[MACE-MPA-0 (machine-learned potential)] rutile (TiO2), (100) face, 4.6 Å film: E_surf = 0.6 J/m^2; vs experiment: TiO2 (rutile, P42/mnm): mean surface energy 2.2 J/m² (surface enthalpy)
[SevenNet-l3i5 (machine-learned potential)] WTiS2Te2 (P-6m2, no. 187), W_Ti (q = 0), 24-atom cell, from the pure elements (remark: doubtful: it includes the strain energy of another functional's geometry): ΔE_f = 1.8 eV
[HSE06@PBE] Li2Mo6P3Cl3 (Pm), sheet, 1 layer (remark: doubtful): ionization potential (IP) = 4.0 eV
[GGA-PBEsol] ZrN (P63/mmc), neutral B interstitial, 36-atom cell, N-rich: ΔE_f = 4.6 eV
[DFT-LDA] LiPt (P-6m2), (11-20) surface, 4.1 Å film: vacuum work function = 4.0 eV
[DFT-LDA] Ge2Sb2Se5 (P-3m1, no. 164): elastic stiffness coefficient c44 = 42.15 GPa, Poisson's ratio (Hill) = 0.220
[HSE06@PBE] HfWO4 (P21): calculated largest energy gap near the Fermi level = 3.586 eV, calculated highest occupied to lowest unoccupied eigenvalue gap = 0.456 eV
[WC] zinc tin oxide ZnSnO3 (C2/m, no. 12), (001) face, 22.9 Å film: ionization potential (IP) = 7.6 eV
[PBE0@PBE] Ga5P4As (Cm), (010) surface, 3.9 Å film: calculated energy band gap = 3.2 eV; vs experiment: bulk Ga5P4As (alloy, F-43m): band gap 2.2 eV (300 K)
[GGA-PBEsol] (001) alpha-PbO2-type GeO2 surface, 4.8 Å film (remark: doubtful: it includes the strain energy of another functional's geometry): E_surf = 0.9 J/m^2
[r²SCAN] CsRbSb2O6 (Fm-3m, no. 225): highest Γ-point phonon frequency of the simulation cell = 690.4 1/cm, energy relative to the composition-weighted average of CsSbO3 and RbSbO3 in their Pm-3m forms = 9.379 meV per atom
[GGA-PBEsol] titanium bismuth iron oxide TiBiFe2O6 (R3, no. 146), Co_Fe (6-fold site), 1 in 8 (remark: not the ground state): DOS within ~0.4 eV of E_F = 0.514 states/eV per atom, spin polarisation near the Fermi level = -74.33 %, net magnetic moment of the simulation cell (spin only) = 34.97 μB, max. atomic spin moment m_s = 3.524 μB
[rSCAN] ZnSnI5Br, atomically thin sheet (remark: doubtful: it includes the strain energy of another functional's geometry): ΔE_mix vs. isostructural 2D ZnSnBr6 and 2D ZnSnI6 = 3.251 meV per atom
[GGA-PBEsol] Hf3C2N (Immm, no. 71): DOS within ~0.2 eV of E_F = 0.182 states/eV per atom
[r²SCAN] (11-20) NiAs-type FeTe surface, 4.0 Å film (remark: doubtful: it includes the strain energy of another functional's geometry): E_surf = 0.2 J/m^2
[DFT-LDA] LiCrRu2 intermetallic (Fm-3m, no. 225), (110) face, 4.1 Å film (remark: doubtful): vacuum work function = 4.5 eV
[HSE] Pb4Si5Ge3 (P3m1, no. 156) (remark: doubtful: the step to a band edge, which was taken from another method's bands, may not hold here): calculated energy band gap = 0.0 eV
[GGA-PBEsol] potassium gold sulfide KAuS (Cmcm, no. 63): average volume per atom = 27 Å³/atom; vs experiment: volume 26.89 Å³/atom (diffraction)
[GGA-PBEsol] niobium cobalt telluride NbCoTe2, atomically thin sheet: a = 6.245 Å, b-axis lattice constant = 7.632 Å, out-of-plane distance between the outermost atoms = 4.665 Å
[HSE] 2H-MoS2, W_Mo, under +0.75% of biaxial strain in the (0001) plane, 1 in 8: calculated largest energy gap near the Fermi level = 1.287 eV, calculated highest occupied to lowest unoccupied eigenvalue gap = 1.287 eV
[HSE06@PBE] diamond (C), (110) face, 5.0 Å film, hydrogen-capped: ionization potential (IP) = 4.1 eV
[PBE+D3(BJ)] Sb4S3Te3, neutral Sb-on-S antisite (6-fold site) in a sheet, 20-atom cell: calculated largest energy gap near the Fermi level = 0.323 eV, calculated highest occupied to lowest unoccupied eigenvalue gap = 0.000 eV
[DFT-LDA] AuCuInSn (P3m1): DOS within ~0.4 eV of E_F = 0.343 states/eV per atom
[GGA-PBEsol] AuNiPdSn intermetallic (P3m1, no. 156), (11-20) face, 8.0 Å film: E_surf = 1.2 J/m^2
[PBE+D3(BJ)] orthorhombic NaH2N, V_H (q = 0), 32-atom cell, from the pure elements (remark: doubtful: it includes the strain energy of another functional's geometry): ΔE_f = 2.4 eV
[GGA-PBEsol] SiGe (P3m1, no. 156) (remark: doubtful): calculated largest energy gap near the Fermi level = 0.399 eV, calculated highest occupied to lowest unoccupied eigenvalue gap = 0.399 eV; vs experiment: Si0.5Ge0.5 (alloy, amorphous): optical gap 1.43 eV (film, hydrogenated a-Si,Ge:H, about 50 at.% Ge, magnetron sputtered, Tauc plot)
[PBE+D3(BJ)] WSSe (Cm, no. 8), atomically thin sheet, 2 layers: reciprocal of the direction-averaged inverse hole effective mass = 0.880 m_0
[DFT-LDA] CuO (P63mc), (10-10) surface, 10.8 Å film: mean nearest-neighbour distance = 1.862 Å, z_max − z_min of the slab's atomic positions = 8.864 Å, minimum interatomic distance = 1.799 Å
[GGA-PBEsol] titanium hafnium molybdenum carbide Ti2HfMoC4 (P2/m, no. 10), V_C (q = 0) (next to 1 Hf, 2 Mo and 3 Ti), 32-atom cell: DOS within ~0.4 eV of E_F = 0.315 states/eV per atom
[SevenNet-l3i5+D3(BJ) (machine-learned potential)] Sn3S5Se (P3m1): formation energy from the elements = -0.5 eV/atom
[PET-OMat-S+D3(BJ) (machine-learned potential)] indium aluminum selenide InAlSe3 (R3c, no. 161), (11-20) face, 10.0 Å film: E_surf = 0.5 J/m^2
[GGA-PBEsol] Ca2N (R-3m): a = 3.557 Å, unit-cell edge length c = 19.05 Å, crystal density = 2.247 g/cm³, mean nearest-neighbour distance = 2.401 Å, minimum interatomic distance = 2.401 Å; vs experiment: a = 3.638 Å (anti-CdCl2 type)